DFT (PBEsol) run on KNaMgZnP₂ (space group Pmm2, No. 25) finished: atomic volume = 22 Å³/atom
AM05 run on SnPtO₄ (space group P2/m, No. 10) finished: calculated VBM–CBM gap = 0.8 eV
TPSS run on Ge₃HfO₈ (space group C2/m, No. 12) finished: calculated VBM–CBM gap = 2.2 eV
DFT (LDA) run on trichromium silicide (space group Pm-3n, No. 223) finished: density of electronic states g(E) within roughly 0.2 eV on either side of the Fermi level = 0.680 states/eV per atom
revTPSS run on HfCu₂Si₂ (space group I4/mmm, No. 139) (remark: doubtful: it includes the strain energy of another functional's geometry) finished: formation energy from the elements = -0.5 eV atom⁻¹
DFT (PBEsol) run on HfZr2SnC4 (space group P3m1) finished: electron band mass = 0.51 m_0
DFT (r2SCAN) run on YMn₂SiP (space group I4mm, No. 107) finished: lowest zone-centre optic mode frequency (negative when imaginary) = 178.4 cm⁻¹
DFT (PBEsol) run on Y6P3TeSe2 (space group C2/m) (remark: without LO-TO splitting) finished: highest optical phonon frequency at Γ = 332 cm⁻¹
rVV10 run on InSbS₃ (space group C2/m, No. 12), +1% biaxial strain parallel to (100), zero out-of-plane strain (remark: without LO-TO splitting) finished: highest optical phonon frequency at Γ = 291 cm⁻¹
SCAN run on TiVAs (space group P4/nmm, No. 129) finished: formation energy from the elements = -0.5 eV atom⁻¹
DFT (r2SCAN) run on GeSiC (space group P3m1, No. 156), pressure: 9 GPa finished: atomic volume = 13 Å³/atom
PET-OMat-S (machine-learned potential) run on HfMo₂NbN₄ (space group Pmm2, No. 25) finished: shear modulus (VRH average) = 148.3 GPa, VRH Young's modulus = 383.1 GPa, Poisson's ratio (Voigt–Reuss–Hill average) = 0.292, polycrystalline P-wave velocity = 7.054 km/s, transverse elastic wave velocity in the polycrystal = 3.826 km/s, θ_D from elastic constants = 577.8 K
DFT (r2SCAN) run on MgCdPt₂In₂ (space group P-4m2, No. 115), -1% isotropic strain within the (001) plane finished: cell parameter a = 4.458 Å, cell parameter along the c axis = 6.403 Å, crystal density = 9.871 g/cm^3, average nearest-neighbor distance = 2.737 Å, minimum first-shell distance around Cd = 2.767 Å, distance from Cd to its farthest first-shell neighbor = 2.767 Å
PET-MAD-S 1.6 (machine-learned potential) run on Ga₃AlNP₃ (space group Pmm2, No. 25) finished: θ_D from elastic constants = 495.1 K
TASK run on AgAlTe2 (space group R-3m), on the lattice of InAlTe2 finished: density of electronic states g(E) within roughly 0.2 eV on either side of the Fermi level = 0.130 states/eV per atom
hybrid DFT (HSE06) run on MgLi₄P₂ (space group P4₂/mnm, No. 136) finished: formation energy from the elements = -0.7 eV atom⁻¹
DFT (r2SCAN) run on calcium chloride (space group Fm-3m, No. 225) finished: atomic volume = 25 Å³/atom [observed: CaCl2 (Pnnm): volume 28.09 Å³/atom (diffraction)]
hybrid DFT (HSE06) run on Ba2GeO4 (space group Ama2), on the lattice of Sr2GeO4 finished: calculated minimum vertical band gap = 5.665 eV
MACE-MPA-0 (machine-learned potential) run on Hf₄InGa (space group C2/m, No. 12) finished: lowest zone-centre optic mode frequency (negative when imaginary) = 38.90 cm⁻¹
DFT (r2SCAN) run on TaTiCN (space group Pmm2, No. 25) finished: crystal density = 9.835 g/cm^3, average nearest-neighbor distance = 2.197 Å, cell parameter a = 2.794 Å, unit-cell edge length b = 2.973 Å, cell parameter along the c axis = 5.180 Å, mean distance between the titanium site and the 6 closest atoms = 2.222 Å
PET-OMAD-S (machine-learned potential) run on Sc₂GeS (space group R-3m, No. 166) (remark: without LO-TO splitting) finished: highest optical phonon frequency at Γ = 307 cm⁻¹
DFT (PBEsol) run on BaMg₂Ge₂ (space group I4/mmm, No. 139) finished: density of electronic states g(E) within roughly 0.2 eV on either side of the Fermi level = 0.366 states/eV per atom, direction-averaged Drude plasma frequency = 2.599 eV, ab-plane unscreened plasma frequency = 2.495 eV, Drude plasma energy ħω_p along the c axis = 2.794 eV, ρ_0λ averaged over transport directions = 36.80 10⁻¹⁶ Ω m², basal-plane ρλ = 42.36 10⁻¹⁶ Ω m²
DFT (PBEsol) run on In₄AlSb₄As (space group Imm2, No. 44) finished: bulk elastic modulus = 47 GPa
DFT (r2SCAN) run on Hf₃S₄Se₂ (space group Cm, No. 8) (remark: doubtful) finished: electron band mass = 0.58 m_0